DFT results

* rock-salt NaF in Fm-3m: DFT-PBE volume per atom 13 Å³ per atom [measured: volume = 12.44 Å³/atom (303 K, diffraction)]
* Li8Te3O in Pm-3m: DFT-PBEsol volume per atom 18 Å³ per atom
* hcp Y in P63/mmc: DFT-PBEsol volume per atom 31 Å³ per atom [measured: volume = 33.01 Å³/atom (diffraction)]
* MgZnO2 in P-6m2, #187, uniaxial strain ε = +2% along [1-100]: DFT-PBEsol volume per atom 11 Å³ per atom
* BN in F-43m, #216, at p = 4 GPa: DFT (r2SCAN) volume per atom 6 Å³ per atom [measured: BN (F-43m) at ambient pressure: volume = 5.91 Å³/atom (diffraction)]
* NaScS2 in R-3m, #166: DFT (LDA) volume per atom 19 Å³ per atom
* LiMgPdCd in F-43m, #216: DFT-PBE volume per atom 17 Å³ per atom
* CsRbH2 in P4/mmm: DFT-PBEsol volume per atom 29 Å³ per atom
* Ga3P2As in P3m1, #156: r2SCAN+D3(BJ) volume per atom 21 Å³ per atom
* B2 YZn in Pm-3m, #221: DFT-PBEsol volume per atom 22 Å³ per atom [measured: volume = 22.56 Å³/atom (diffraction)]
* In2AlAs3 in I-4m2, #119: rSCAN volume per atom 26 Å³ per atom
* α-WC, uniaxial strain ε = -1.2% along [0001]: DFT (r2SCAN) volume per atom 10 Å³ per atom [measured: unstrained WC (P-6m2): volume = 10.38 Å³/atom (300 K, diffraction)]
* GaAl2N3 in P3m1, #156: PET-OMAD-S+D3(BJ) (machine-learned potential) volume per atom 11 Å³ per atom
* LiAlSi in F-43m, #216: MACE-MPA-0 (machine-learned potential) volume per atom 17 Å³ per atom [measured: volume = 17.38 Å³/atom (diffraction)]
* rock-salt MgS in Fm-3m, #225: DFT-PBEsol volume per atom 17 Å³ per atom [measured: volume = 17.61 Å³/atom (diffraction)]
* wurtzite MgSe: SCAN volume per atom 26 Å³ per atom
* antifluorite Na2Se, uniaxial strain ε = +3% along [001]: rSCAN volume per atom 26 Å³ per atom [measured: unstrained Na2Se (Fm-3m): volume = 26.31 Å³/atom (diffraction)]
* rock-salt MgO, uniaxial strain ε = -0.8% along [001]: DFT-PBEsol volume per atom 9 Å³ per atom [measured: unstrained MgO (Fm-3m): volume = 9.33 Å³/atom (diffraction)]
* RuAl6 in R-3, #148: DFT-PBEsol volume per atom 15 Å³ per atom
* CaZnO2 in I41/amd, #141: DFT (r2SCAN) volume per atom 12 Å³ per atom
* Ba2NCl in R-3m, #166: DFT (r2SCAN) volume per atom 28 Å³ per atom
* hcp Ag, at p = 1.5 GPa: DFT-PBEsol volume per atom 16 Å³ per atom [measured: Ag (P63/mmc) at ambient pressure: volume = 17.81 Å³/atom (diffraction)]
* Mo in Im-3m, #229: PBE+SOC volume per atom 16 Å³ per atom [measured: volume = 15.57 Å³/atom (diffraction)]
* bcc Ta, +0.5% equibiaxial strain in (001): DFT (r2SCAN) volume per atom 18 Å³ per atom [measured: unstrained Ta (Im-3m): volume = 18.06 Å³/atom (diffraction)]